crystal, space group, system, method, remark, result, measured
MoPd8, I4/mmm, -, MEAM (force field), without LO-TO splitting, highest optical phonon frequency at Γ 209 cm^-1, -
TiTa5Ge3, R3, +0.8% biaxial strain in the (0001) plane, HSE06, -, average volume per atom 18.0 Å³ per atom, -
Pb5S2SeTe2, I4mm, at 2 GPa, HSE06, -, computed energy band gap 0.65 eV, -
Zn6Te5Se, C2/m, -, r2SCAN+SOC, -, computed energy band gap 0.00 eV, -
CaSn2Te3, P-3m1, "+2% biaxial strain in the (0001) plane, other dimensions held", GLLB-SC, -, computed energy band gap 1.19 eV, -
Y2SiMoO8, I-4, -, MGGAC, doubtful, reciprocal of the direction-averaged inverse hole effective mass 4.202 mₑ, -
RuCrCoGa, F-43m, -, MACE-MPA-0 (machine-learned potential), -, incompressibility 181 GPa, -
NaLiRaSnTe4, I-4, -, HSE06, -, ΔHf -1.02 eV per atom, -
iron antimonate (FeSbO4), I41/a, at 6 GPa, HSE06, -, maximum atom-resolved spin moment 4.102 Bohr magnetons, -
La3FeInS7, P63, -, r2SCAN, "not the ground state; doubtful: the run may have ended in a false, metastable or unconverged electronic or spin state", average volume per atom 23.8 Å³ per atom, "volume 23.27 Å³/atom (173 K, diffraction)"
PrTiGe, P4/nmm, +0.8% biaxial strain in the (100) plane, SevenNet-l3i5 (machine-learned potential), -, average volume per atom 23.1 Å³ per atom, unstrained PrTiGe (P4/nmm): volume 22.24 Å³/atom (diffraction)
BaAlBr6, Fm-3m, on the lattice of CaAlBr6, HSEsol, -, computed energy band gap 0.00 eV, -
Ti3W5, Im-3m, -, HSE06, without LO-TO splitting, highest optical phonon frequency at Γ 297 cm^-1, -
SnPb2STe2, C2/c, -, PET-OMat-S (machine-learned potential), -, vt (polycrystal) 1.703 km s⁻¹; elastic Debye temperature θD 178.7 K, -
TiPd2In, P4/mmm, -, HSE12s, -, computed energy band gap 0.00 eV, -
ordered AuIn0.5Ga0.5S2, I-42m, -, LDA (VWN), -, computed energy band gap 0.00 eV, -
Rb2GeBr4, I4/mmm, -, MS0, -, me* 0.20 mₑ, -
hafnium ditelluride (HfTe2), P63/mmc, -, r2SCAN+D3(BJ), -, mean density of states in a window of roughly ±0.2 eV centred on EF 0.170 states/eV per atom, -
Cu3Co4Ni5, Pmm2, -, EAM (force field), without LO-TO splitting, highest optical phonon frequency at Γ 310 cm^-1, -
SrPtSn2Ge, I4mm, -, HISS, -, average volume per atom 23.8 Å³ per atom, -
In5AlAs2P4, P1, "+1% biaxial strain in the (010) plane, other dimensions held", PBEsol, -, me* 0.05 mₑ, -
ordered La2GeS0.5Se0.5, Cmmm, at 1 GPa, PBEsol, -, average volume per atom 27.2 Å³ per atom, -
silicon tetrachloride (SiCl4), I-43m, at 1 GPa, r2SCAN+D3(BJ), -, reciprocal of the direction-averaged inverse hole effective mass 1.676 mₑ; median energy of optical excitations 10.91 eV, -
PbZn3S2Se2, Pmm2, -, HLE17, -, me* 0.55 mₑ, -